{"compound": "MgZrO3", "space_group": "R3c", "method": "HSE06", "computed E_g^dir [eV]": 6.46}
{"compound": "NbSe2Br2", "space_group": "C2/m", "method": "HSE06+D3", "computed E_g^dir [eV]": 1.64, "ρ_calc [g/cc]": 5.66, "E_compound − E_competing phases [meV atom⁻¹]": -35}
{"compound": "LiSrAs", "space_group": "Pnma", "method": "r2SCAN+rVV10", "computed E_g^dir [eV]": 1.44}
{"compound": "Li2HgSnSe4", "space_group": "I-42m", "method": "HSE06", "computed E_g^dir [eV]": 1.77, "ρ_calc [g/cc]": 5.14, "E_compound − E_competing phases [meV atom⁻¹]": -17, "experimental value": "Li2HgSnSe4 (Pmn21): band gap = 1.93 eV (single crystal), density = 5.219 g/cm³ (single crystal, calculated from X-ray cell)"}
{"compound": "Li2AgAs", "space_group": "Cmcm", "method": "HSE06", "computed E_g^dir [eV]": 0.65}
{"compound": "PbNiF8", "space_group": "R-3", "method": "HSE06", "computed E_g^dir [eV]": 3.26}
{"compound": "Rb3YF6", "space_group": "I4/mmm", "method": "HSE06", "computed E_g^dir [eV]": 7.04, "ρ_calc [g/cc]": 3.13, "E_compound − E_competing phases [meV atom⁻¹]": 90}
{"compound": "BiSiO2N", "space_group": "P4mm", "method": "HSE06", "computed E_g^dir [eV]": 2.25}
{"compound": "CsNaCdSe2", "space_group": "I-4m2", "method": "HSE06", "computed E_g^dir [eV]": 2.25}
{"compound": "PdAu2O4", "space_group": "I41/a", "method": "HSE06", "computed E_g^dir [eV]": 1.16}
{"compound": "CdSb2S3Br2", "space_group": "P2_1/m", "method": "HSE06", "computed E_g^dir [eV]": 1.92}
{"compound": "Ac2ScAlO6", "space_group": "Fm-3m", "method": "HSE06", "computed E_g^dir [eV]": 5.30}
{"compound": "Lu3(BO3)(CO3)3", "space_group": "R-3c", "method": "r2SCAN", "computed E_g^dir [eV]": 5.34}
{"compound": "HgAl2O4", "space_group": "Fd-3m", "method": "HSE06", "computed E_g^dir [eV]": 2.92}
{"compound": "HgTh2N2Te2", "space_group": "P-4m2", "method": "HSE06", "computed E_g^dir [eV]": 1.36, "ρ_calc [g/cc]": 9.03}
{"compound": "NaBaP", "space_group": "P-62m", "method": "r2SCANh", "computed E_g^dir [eV]": 1.71, "ρ_calc [g/cc]": 3.72}
{"compound": "Mg3TeO6", "space_group": "R-3", "method": "HSE06", "computed E_g^dir [eV]": 5.45, "bandgap calculated with spin–orbit coupling (SOC) [eV]": 5.23, "ρ_calc [g/cc]": 4.48, "E_compound − E_competing phases [meV atom⁻¹]": -54, "experimental value": "density = 4.47 g/cm³ (rhombohedral Mg3TeO6 type, X-ray density)"}
{"compound": "CsCdF3", "space_group": "P6_3/mmc", "method": "r2SCAN", "computed E_g^dir [eV]": 4.76}
{"compound": "LiYSe2", "space_group": "Cm", "method": "r2SCAN", "computed E_g^dir [eV]": 0.78}
{"compound": "HgZnBO3", "space_group": "Cm", "method": "HSE06", "computed E_g^dir [eV]": 3.79}
{"compound": "BaCaSn", "space_group": "Pnma", "method": "HSE06", "computed E_g^dir [eV]": 0.69}
{"compound": "PbI2", "space_group": "Fd-3m", "method": "r2SCAN+rVV10", "computed E_g^dir [eV]": 3.05, "experimental value": "PbI2 (hexagonal, P-3m1): band gap = 2.3 eV (300 K, direct)"}
{"compound": "beta-SnS", "space_group": "Cmcm", "method": "HSE06", "computed E_g^dir [eV]": 1.25, "ρ_calc [g/cc]": 5.10, "E_compound − E_competing phases [meV atom⁻¹]": 26, "experimental value": "SnS (orthorhombic layered, Pnma): smallest direct gap = 1.33 eV (single crystal, 300 K, spectroscopic ellipsometry); SnS (orthorhombic, Pnma): density = 5.08 g/cm³"}
{"compound": "CsZr2(PO4)3", "space_group": "R-3c", "method": "r2SCAN+rVV10", "computed E_g^dir [eV]": 5.25}
{"compound": "LiLu2CuTe4", "space_group": "P21/m", "method": "HSE06", "computed E_g^dir [eV]": 1.38}
{"compound": "Ra2LaI2Br5", "space_group": "P2_1/m", "method": "HSE06", "computed E_g^dir [eV]": 4.24}
{"compound": "Tl2TeO3", "space_group": "P6_3", "method": "HSE06", "computed E_g^dir [eV]": 3.83, "ρ_calc [g/cc]": 6.24}
{"compound": "BiSbF6", "space_group": "R3", "method": "HSE06", "computed E_g^dir [eV]": 6.29}
{"compound": "K2AgAs", "space_group": "Cmcm", "method": "HSE06", "computed E_g^dir [eV]": 1.95}
{"compound": "yellow HgI2", "space_group": "Cmc2_1", "method": "HSE06+D3", "computed E_g^dir [eV]": 2.84, "ρ_calc [g/cc]": 6.72, "E_compound − E_competing phases [meV atom⁻¹]": 14, "experimental value": "density = 6.094 g/cm³ (β (yellow, orthorhombic)); HgI2 (tetragonal, P42/nmc): band gap = 2.13 eV (300 K, direct)"}
{"compound": "defect chalcopyrite ZnIn2Se4", "method": "HSE06", "computed E_g^dir [eV]": 1.95, "experimental value": "smallest direct gap = 1.82 eV (thiogallate, 300 K, optical)"}
{"compound": "Si2O(PO4)2", "space_group": "I4/m", "method": "HSE06", "computed E_g^dir [eV]": 7.72}